Formula	Symmetry	System	Functional	Result	observed
La2MgSb4	P-4m2	-	r2SCAN	magnetic moment 0.00 Bohr magnetons per atom	-
Fe3NiP2	#26	-	r2SCAN	ρ 7.29 g/cm3; energy above the lowest-energy combination of other phases 57 meV/atom; cohesive energy of the solid 4.56 eV atom⁻¹; DOS at E_F 0.39 per eV per atom	-
PtAlGe	F-43m	-	Ziman's formula (on r2SCAN's electron-phonon coupling, with PBEsol's spin-orbit correction)	d ln ρ_e-ph/dT at room temperature (r2SCAN, SOC-corrected where applicable) 0.363 % per K	-
WC-type VN	P-6m2	(11-22) surface	r2SCAN	workfunction 3.28 eV	VN (Fm-3m): work function = 3.56 eV
BaMg5Al2	#71	-	r2SCAN, from the Fermi surface	mean plasma energy ħω_p 4.19 eV	-
ordered Hg0.25Zn0.75Te	#121	-	r2SCAN+rVV10	theoretical smallest valence-to-conduction band separation at the same k-point 1.16 eV	-
Gd2Mo2O7	#88	-	r2SCAN+U	magnetisation μ_0M 1.50 T; energy of the lowest non-ferromagnetic order relative to the ferromagnetic state 1 meV per magnetic atom	Gd2Mo2O7 (cubic pyrochlore, Fd-3m): saturation moment per atom = 1.436 μB (powder, 2.5 K, magnetisation)
Zr6Cu16Al7	#225	-	r2SCAN, with independent particles	365 nm k value of the film 2.16; film n at 365 nm 2.24	-
Ca3NF3 (100) surface	#221	-	r2SCAN+rVV10	surface energy σ 0.70 J/m^2	-
Ba3Mo2O8	#5	-	r2SCAN+U	theoretical smallest valence-to-conduction band separation at the same k-point 1.60 eV; theoretical E_g (with SOC) 1.55 eV	-
Mg6TiO8	#225	-	HSE06	lattice contribution to the thermal conductivity at room temperature, maximum over all directions (Boltzmann transport, HSE06) 11.57 W m⁻¹ K⁻¹	-
Cu2MgGeTeSe3	Cm	-	Boltzmann equation in r2SCAN	coherence fraction κ_C/(κ_P + κ_C) at room temperature from r2SCAN BTE calculations 2.39 %; ratio of maximum to minimum directional lattice thermal conductivity at room temperature from the Boltzmann transport equation with the r2SCAN functional 1.20; smallest eigenvalue of the κ_L tensor at room temperature (r2SCAN-BTE) 3.97 W m⁻¹ K⁻¹; r2SCAN average phonon linewidth-to-frequency ratio at room temperature 2.2 %; directionally averaged lattice thermal conductivity κ_L at room temperature from the r2SCAN phonon BTE 4.38 W m⁻¹ K⁻¹	-
Li3Pd4	#148	-	phonons alone in r2SCAN, at 300 K	electron λ_mfp (300 K, r2SCAN, any SOC correction applied) 12.6 nm; r2SCAN electron-phonon resistivity at room temperature, SOC-corrected where applicable 13.92 uOhm cm	-
V2CuC	#194	-	r2SCAN	average volume per atom 11.3 Å^3/atom	-
Ti3AlC	Pm-3m	-	r2SCAN, from the Fermi surface	mean plasma energy ħω_p 3.14 eV	-
AuSiP	#160	gap: own, wavelength: 589, thickness: 500	r2SCAN	theoretical Kane parameter E_p for the transition across the lowest direct bandgap 4.19 eV	-